HSE gives a tellurium dopant on an antimony site (Te_Sb) (site 2 of 4) in monoclinic CdGa4Sb4Se [#8] (1 out of 12) a calculated largest eigenvalue gap in the neighborhood of the Fermi level of 0.579 eV and a calculated E_LUMO − E_HOMO of 0.000 eV.
HSE predicts that monoclinic YGaAl2N4 [#6] has a calculated largest eigenvalue gap in the neighborhood of the Fermi level of 3.383 eV and a calculated E_LUMO − E_HOMO of 3.383 eV.
HSE predicts that alpha-quartz SiO2 [P3221] has a calculated largest eigenvalue gap in the neighborhood of the Fermi level of 7.810 eV and a calculated E_LUMO − E_HOMO of 7.810 eV. In the lab, it shows a band gap of 9.0 eV (quartz, approximate).
HSE gives chalcopyrite AgAlS2 [I-42d] a calculated largest eigenvalue gap in the neighborhood of the Fermi level of 3.157 eV and a calculated E_LUMO − E_HOMO of 3.157 eV. Experiment gives it a band gap of 3.19 eV (the energy of the direct band-edge exciton, at 300 K, by thermoreflectance spectroscopy, on a single crystal).
HSE predicts that a bismuth dopant on a tellurium site (Bi_Te) (site 1 of 7) in trigonal Cd8SeTe7 [#156] (1 out of 21) has a calculated largest eigenvalue gap in the neighborhood of the Fermi level of 0.783 eV and a calculated E_LUMO − E_HOMO of 0.000 eV.
HSE predicts that a bromine dopant on a selenium site (Br_Se) (site 2 of 2) in monoclinic Ca5MnSe6 [#12] (1 out of 18) has a calculated largest eigenvalue gap in the neighborhood of the Fermi level of 2.716 eV, a calculated E_LUMO − E_HOMO of 0.000 eV, a net spin magnetization integrated over the cell of 14 μB and a largest on-site spin moment of 4.670 μB.
HSE predicts that a neutral hydrogen interstitial defect (H_i) in tetragonal indium(III) arsenide [#136] (simulation box of 32 atoms) has a calculated largest eigenvalue gap in the neighborhood of the Fermi level of 0.422 eV and a calculated E_LUMO − E_HOMO of 0.000 eV. Measurements on undoped InAs (F-43m) find a band gap of 0.41 eV (12 K, photoluminescence).
SOGGA predicts that neutral interstitial lutetium (Lu_i) in hexagonal lutetium oxyselenide [#194] (simulation box of 30 atoms) (remark: doubtful: the moment doesn't fit the electron count, so bands are partly filled on this k-mesh) has a calculated largest eigenvalue gap in the neighborhood of the Fermi level of 1.076 eV and a calculated E_LUMO − E_HOMO of 0.000 eV.
DD-r²SCANH gives Cd substituting for Sc in ScAlO3 perovskite [Pnma] (1 in 8) a calculated largest eigenvalue gap in the neighborhood of the Fermi level of 6.085 eV, a calculated E_LUMO − E_HOMO of 1.084 eV, a net spin magnetization integrated over the cell of 1 μB and a largest on-site spin moment of 0.375 μB.
HSE gives a palladium dopant on a nickel site (Pd_Ni) in nickel(II) orthosilicate spinel (1 out of 8) (remark: doubtful) a calculated largest eigenvalue gap in the neighborhood of the Fermi level of 2.510 eV, a calculated E_LUMO − E_HOMO of 2.510 eV and a net spin magnetization integrated over the cell of 12 μB.
HSE gives Zn substituting for Cu in CsCu3O2 [P-3m1] (1 in 18) a calculated largest eigenvalue gap in the neighborhood of the Fermi level of 1.580 eV, a calculated E_LUMO − E_HOMO of 1.007 eV, a net spin magnetization integrated over the cell of 1 μB and a largest on-site spin moment of 0.146 μB.
DD-RSH-CAM gives tetragonal SrCuTeF [#129] a calculated largest eigenvalue gap in the neighborhood of the Fermi level of 3.293 eV and a calculated E_LUMO − E_HOMO of 3.293 eV.
r²SCAN+D3(BJ)-ATM gives Cl substituting for O (site 1 of 3) in IrS2O8 [C2/m] (1 in 24) a calculated largest eigenvalue gap in the neighborhood of the Fermi level of 1.904 eV and a calculated E_LUMO − E_HOMO of 0.034 eV.
OFR2 gives monoclinic CaGe2O5 a calculated largest eigenvalue gap in the neighborhood of the Fermi level of 2.829 eV and a calculated E_LUMO − E_HOMO of 2.829 eV.
LAK gives C substituting for O (site 2 of 4) in CaGa4O7 [C2/c] (7.14% C) a calculated largest eigenvalue gap in the neighborhood of the Fermi level of 2.582 eV and a calculated E_LUMO − E_HOMO of 2.582 eV.
mTASK gives a cadmium dopant on a lithium site (Cd_Li) in orthorhombic Rb2LiAs [#63] (1 out of 8) a calculated largest eigenvalue gap in the neighborhood of the Fermi level of 2.349 eV and a calculated E_LUMO − E_HOMO of 0.000 eV.
revPBE0 gives tetragonal cadmium indate [#141] a calculated largest eigenvalue gap in the neighborhood of the Fermi level of 3.265 eV and a calculated E_LUMO − E_HOMO of 3.265 eV.
evGW0@r²SCAN predicts that an oxygen dopant on a fluorine site (O_F) in tetragonal magnesium fluoride (12.5% O substitution) has a calculated largest eigenvalue gap in the neighborhood of the Fermi level of 7.322 eV and a calculated E_LUMO − E_HOMO of 7.322 eV. Experiment gives undoped MgF2 (P42/mnm) a band gap of 12.2 eV.
r²SCAN predicts that a neutral Hg vacancy (site 4 of 4) in MgHg4SeTe4 [Imm2] (30-atom cell) has a calculated largest eigenvalue gap in the neighborhood of the Fermi level of 0.363 eV and a calculated E_LUMO − E_HOMO of 0.000 eV.
HSE12s gives a bismuth dopant on a tellurium site (Bi_Te) in tetragonal CsAgCdTe2 [#119] (10% Bi substitution) a calculated largest eigenvalue gap in the neighborhood of the Fermi level of 0.914 eV, a calculated E_LUMO − E_HOMO of 0.605 eV, a net spin magnetization integrated over the cell of 1 μB and a largest on-site spin moment of 0.298 μB.
PBE0 gives a copper dopant on a tin site (Cu_Sn) in orthorhombic strontium orthostannate [#64] (1 out of 4) a calculated largest eigenvalue gap in the neighborhood of the Fermi level of 2.589 eV, a calculated E_LUMO − E_HOMO of 1.828 eV, a net spin magnetization integrated over the cell of 1 μB and a largest on-site spin moment of 0.598 μB. In experiments on undoped Sr2SnO4 (Cmce), the optical gap is 4.6 eV (roughly, at an unstated temperature, by optical absorption).
HSE gives a phosphorus dopant on an oxygen site (P_O) (site 3 of 3) in monoclinic NaCr3O8 [#12] (1 out of 24) a calculated largest eigenvalue gap in the neighborhood of the Fermi level of 1.815 eV, a calculated E_LUMO − E_HOMO of 1.815 eV, a net spin magnetization integrated over the cell of 10 μB and a largest on-site spin moment of 2.582 μB.
HSE predicts that a silver dopant on a cadmium site (Ag_Cd) in orthorhombic Cu2CdSiS4 [#31] (1 out of 4) has a calculated largest eigenvalue gap in the neighborhood of the Fermi level of 2.406 eV and a calculated E_LUMO − E_HOMO of 0.000 eV. In the lab, undoped Cu2CdSiS4 (Pmn21) shows an optical gap of 2.52 eV (at an unstated temperature, by diffuse reflectance spectroscopy).
WC gives LiLa2AuO2Te2 [P-4m2] a calculated largest eigenvalue gap in the neighborhood of the Fermi level of 1.218 eV and a calculated E_LUMO − E_HOMO of 1.218 eV.